{"formula": "trigonal Ga₅B₃N₆As₂", "sg": "P3m1, no. 156", "xc": "DFT-PBEsol", "atomic volume [Å3/atom]": 11.6}
{"formula": "rhombohedral Ba₂NF", "sg": "R3̄m, no. 166", "case": "at 8 GPa", "xc": "DFT-r2SCAN", "atomic volume [Å3/atom]": 20.4}
{"formula": "tetragonal Ni₂CuSn", "sg": "I4/mmm, no. 139", "case": "(001) in-plane biaxial strain of -1%", "experimental value": "unstrained Ni2CuSn (Fm-3m): volume = 13.05 Å³/atom (diffraction)", "xc": "PET-MAD-S 1.6 (machine-learned potential)", "atomic volume [Å3/atom]": 12.8}
{"formula": "CdZnSi2As4", "sg": "I-4", "case": "-1% biaxial strain in the (100) plane", "xc": "PBE0", "atomic volume [Å3/atom]": 22.5}
{"formula": "rhombohedral Ba₈NiPt₃", "sg": "R3̄m, no. 166", "xc": "DFT-PBEsol", "atomic volume [Å3/atom]": 41.9}
{"formula": "SnSc2Se4", "sg": "R-3m", "xc": "r²SCAN+rVV10", "atomic volume [Å3/atom]": 25.1}
{"formula": "antifluorite Li₂O", "case": "uniaxial strain ∥ [001]: -0.5%", "experimental value": "unstrained Li2O (Fm-3m): volume = 8.22 Å³/atom (diffraction)", "xc": "PET-MAD-S 1.6 (machine-learned potential)", "atomic volume [Å3/atom]": 7.9}
{"formula": "BSiPN4", "sg": "R3", "case": "+4.5% biaxial strain in the (10-10) plane", "xc": "PET-MAD-S 1.6+D3(BJ) (machine-learned potential)", "atomic volume [Å3/atom]": 12.5}